Calculated properties

## Ti2SrBaO6 in #123
PBE results
calculated lowest direct band-gap energy E_dir: 2.105 eV
measured: Ti2SrBaO6 (alloy, Pm-3m): smallest direct gap = 3.96 eV (film, optical transmittance)

## Al3ScO6 in #8, +3.6% biaxial strain in the (100) plane
WC results
CBM effective mass: 0.79 m₀